## mitrofanovite Pt3Te4, (10-11) slab, 3.4 Å film
PBEsol results
calculated band gap: 0.00 eV
lab value: bulk Pt3Te4 (trigonal layered mitrofanovite, R-3m): band gap = 0 eV (metallic, no gap)

## GeBrI in P3m1, neutral point defect I_{Ge}, 27-atom cell, from the pure elements
r2SCAN results
remark: doubtful: it includes the strain energy of another functional's geometry
formation energy: 2.37 eV

## Ga5AsSb4 in Cm, (010) slab, 8.5 Å film
LDA results
ionization energy: 4.68 eV

## C in Fd-3m, (111) surface, 16.5 Å film, hydrogen-capped
PBE+D3(BJ) results
ionization energy: 3.48 eV

## γ-aluminum hydride, (010) slab, 7.3 Å film
r2SCAN results
remark: doubtful: the cells may differ in a second way, such as a distortion that only some of them made, so their differences needn't come from the stated change
electron affinity: 4.12 eV

## Cs2LiGaF6 in P-3m1, neutral point defect Li_{i}, 30-atom cell, from the pure elements
r2SCAN+D3(BJ) results
remark: doubtful: it includes the strain energy of another functional's geometry
formation energy: 1.49 eV

## Ti6C5N in C2/m, point defect O_{C} (site 1 of 3), 1 in 15
PBE results
density of states within about 0.4 eV of the Fermi level: 0.233 states/eV per atom

## SbPO4 (antimony phosphate) in P2_1/m
PBE results
remark: doubtful: it includes the strain energy of another functional's geometry
formation energy: -1.87 eV per atom

## InGaAlAs3 in P3m1
PET-OMAD-S (machine-learned potential) results
lowest optical phonon at the zone centre (negative if imaginary): 40.75 cm⁻¹

## YSc4N5 in C2/m, (100) slab, 13.9 Å film
PBE results
calculated smallest direct gap: 0.270 eV

## Pb4SnTeS4 in Cm
PBEsol results
mean distance from Te to its 6 nearest neighbours: 3.137 Å
mean distance from S to its 6 nearest neighbours: 2.961 Å

## Zr2TiSSe5 in Cm, isolated sheet, 1 layer
PBE+D3(BJ) results
mean distance to the nearest neighbour: 2.576 Å
height between the outermost atoms: 3.284 Å
lattice constant a: 3.656 Å
lattice constant b: 18.98 Å

## tsumoite (bismuth monotelluride), neutral point defect B_{i}, 36-atom cell, Bi-rich
LDA results
remark: doubtful: it includes the strain energy of another functional's geometry
formation energy: 3.15 eV

## Pt2GeSi in Pmc2_1, (010) slab, 18.1 Å film
PBEsol results
density of states within about 0.2 eV of the Fermi level: 0.395 states/eV per atom

## TlI (thallium iodide) in Fm-3m, (110) slab, 7.6 Å film
PBE results
electron affinity: 3.33 eV
lab value: TlI (Cmcm): electron affinity = 3 eV

## MoPt2Si3 in Pmc2_1
PBE results
density of states within about 0.4 eV of the Fermi level: 0.212 states/eV per atom

## hexagonal La2O3 in P-3m1
SevenNet-l3i5+D3(BJ) (machine-learned potential) results
formation energy: -3.52 eV per atom
lab value: formation enthalpy = -428.7 kcal/mol (hexagonal, 298.15 K)

## Ga5AlN6 in P3m1, point defect Si_{Ga} (site 2 of 5), 20% Si
r2SCAN+D3(BJ) results
remark: doubtful: the moment doesn't fit the electron count, so bands are partly filled on this k-mesh
net spin moment of the cell: 0.586 μB
largest spin moment on one atom: 0.179 μB

## Rh (rhodium) in Fm-3m, (111) slab, 6.5 Å film
r2SCAN results
remark: doubtful: it includes the strain energy of another functional's geometry
surface energy: 2.14 J/m²

## Ga3AlAs2P2 in Cm, (010) slab, 7.9 Å film
HSE06@PBE results
calculated smallest direct gap: 2.269 eV

## monoclinic indium germanate, (110) slab, 10.6 Å film
PBE results
ionization energy: 7.39 eV

## MgZnSn2O6 in R3
LDA results
remark: doubtful
hole mass (harmonic mean over directions): 1.922 m_e

## Ga4Sc3AlP8 in Fmm2
PBEsol results
volume: 22.1 Å³ per atom

## cubic germanium telluride, (100) slab, 12.0 Å film
PBEsol+SOC results
remark: doubtful: the cells may differ in a second way, such as a distortion that only some of them made, so their differences needn't come from the stated change
electron affinity: 3.80 eV
lab value: GeTe (R3m): electron affinity = 4.2 eV (2e+20 carriers per cm³, from Al-Al2O3-GeTe junction, tunnelling)